Computed values

GeSiO4 (space group C2), +0.75% biaxial strain in the (001) plane / HSE06@PBE / computed energy band gap 6.1 eV
orthorhombic Cs2PbO3 (space group Cmcm, #63) / DFT-PBEsol / computed energy band gap 1.6 eV
demicheleite-(Cl) (BiSCl), +1.5% equibiaxial strain in (001) / PBE+D3(BJ) / computed energy band gap 1.7 eV; vs experimental value: unstrained BiSCl (Pnma): band gap = 1.89 eV (experimental value quoted from Springer Materials)
tetragonal ordered Mg0.5Zn0.5O (space group P-4m2, #115), at 10 gigapascals / HSEsol / computed energy band gap 3.8 eV; vs experimental value: Mg0.5Zn0.5O (alloy, P63mc): band gap = 4.5 eV (film)